Calculations on CoAu2InSb (space group P3m1) with SevenNet-l3i5 (machine-learned potential) yield a formation energy of 0.18 eV/atom.

Calculations on L10 iron palladium (at 5 GPa) with DFT (PBE) yield a density of states within about 0.2 eV of the Fermi level of 0.661 states/eV per atom, a mean Fermi velocity of 4.623 10⁵ m/s, a spin polarisation near the Fermi level of -58.20 % and a largest spin moment on one atom of 2.993 μB. As measured, FePd (P4/mmm) at ambient pressure has an ordered moment of 3.01 μB (for Fe, extrapolated from room temperature to 0 K, by neutron diffraction).

Calculations on zinc germanium nitride (ZnGeN2) (space group R3m) (+0.8% biaxial strain parallel to (0001)) with PW91 (remark: without LO-TO splitting) yield a highest zone-center phonon of 725 cm-1. When unstrained ZnGeN2 (Pna21) is measured, the highest zone-centre phonon is 785.9 cm⁻¹ (single crystal, polarized micro-Raman).

Calculations on ordered Cd0.2Zn0.8Se (space group R3m) (-1% biaxial strain parallel to (0001)) with DFT (PBEsol) yield a lattice constant a of 4.001 Å, a lattice constant c of 50.20 Å, a density of 5.503 g/cm³, a mean distance to the nearest neighbour of 2.451 Å, a shortest distance from Se to its first shell of neighbours of 2.429 Å and a longest distance from Se to its first shell of neighbours of 2.616 Å.